Computed values

compound	space group	system	method	result	experimental value
rock-salt hafnium mononitride	Fm3̄m, no. 225	-	PBEsol	density of states within about 0.2 eV of the Fermi level 0.300 states/eV per atom; mean Fermi velocity 11.00 10⁵ m/s; shear modulus (Hill average) 170.3 GPa; Young's modulus (Hill average) 428.2 GPa; elastic constant C11 657.0 GPa; elastic constant C12 112.1 GPa	shear modulus 202 GPa (cubic), Young's modulus 420 GPa (ceramic, 298 K, 5% porosity), C11 679 GPa (rock salt), C12 119 GPa (295 K, neutron scattering)
rutile osmium dioxide	-	at 15 GPa	LDA	density of states within about 0.2 eV of the Fermi level 0.422 states/eV per atom	-
Zr (zirconium)	Fm3̄m, no. 225	-	PBEsol	density of states within about 0.2 eV of the Fermi level 1.426 states/eV per atom; mean Fermi velocity 5.071 10⁵ m/s; shear modulus (Hill average) 33.41 GPa; Young's modulus (Hill average) 89.82 GPa; energy relative to the hcp structure 31.72 meV/atom; Poisson's ratio (Hill average) 0.344	Zr (P63/mmc): Young's modulus 97.1 GPa (single crystal, Hill average of measured single-crystal constants), Poisson's ratio 0.34 (polycrystal, 295 K); Zr (α, hcp, P63/mmc): shear modulus 36.4 GPa
ε-zirconium dihydride	-	ε_[100] = -3.6%, uniaxial	PBE	density of states within about 0.2 eV of the Fermi level 0.294 states/eV per atom; mean Fermi velocity 3.455 10⁵ m/s; Drude plasma energy (mean over directions) 3.446 eV; resistivity times mean free path, ρλ (mean over directions) 17.33 10⁻¹⁶ Ω m²; energy relative to the unstrained cell 4.734 meV/atom; uniaxial stress, positive in tension -3.269 GPa	-
Ag₂InGe	P4/mmm, no. 123	-	PBE+SOC	density of states within about 0.2 eV of the Fermi level 0.339 states/eV per atom; mean Fermi velocity 10.62 10⁵ m/s	-
RuPtAgGa	F4̄3m, no. 216	-	PBEsol	density of states within about 0.2 eV of the Fermi level 0.931 states/eV per atom; mean Fermi velocity 3.357 10⁵ m/s; shear modulus (Hill average) 47.25 GPa; Young's modulus (Hill average) 131.8 GPa; elastic constant C11 238.1 GPa; elastic constant C12 192.4 GPa	-
TaNbSi	P3m1, no. 156	-	r²SCAN	density of states within about 0.2 eV of the Fermi level 0.428 states/eV per atom; mean Fermi velocity 5.310 10⁵ m/s; shear modulus (Hill average) 40.53 GPa; Young's modulus (Hill average) 112.4 GPa; elastic constant C11 213.6 GPa; elastic constant C12 119.4 GPa	-
TiTaC₂	R3̄m, no. 166	-	LAK	density of states within about 0.2 eV of the Fermi level 0.266 states/eV per atom; mean Fermi velocity 7.603 10⁵ m/s	-
CoGa3	P4/mmm	on the lattice of CoAl3	vdW-DF-C09	density of states within about 0.2 eV of the Fermi level 0.522 states/eV per atom; mean Fermi velocity 5.903 10⁵ m/s	-
TiRuPtSi₂	I4̄m2, no. 119	-	r²SCAN	density of states within about 0.2 eV of the Fermi level 0.493 states/eV per atom; shear modulus (Hill average) 73.85 GPa; Young's modulus (Hill average) 197.2 GPa; elastic constant C11 304.5 GPa; elastic constant C12 156.8 GPa; elastic constant C13 128.7 GPa	-
Cu (copper)	Fm3̄m, no. 225	ε = +3% along [111], all other strain components zero	r²SCAN	density of states within about 0.2 eV of the Fermi level 0.289 states/eV per atom; mean Fermi velocity 11.34 10⁵ m/s; Drude plasma energy (mean over directions) 9.129 eV; Drude plasma energy (in the basal plane) 9.145 eV; Drude plasma energy (along c) 9.098 eV; resistivity times mean free path, ρλ (mean over directions) 6.725 10⁻¹⁶ Ω m²	unstrained Cu (Fm-3m): plasma energy 9.3 eV (bulk, Drude parameter), plasma energy 9.3 eV (optical constants), plasma energy 9.04 eV (unscreened Drude value)
TiWN₂	P6̄m2, no. 187	-	LDA	density of states within about 0.2 eV of the Fermi level 0.236 states/eV per atom; mean Fermi velocity 2.397 10⁵ m/s	-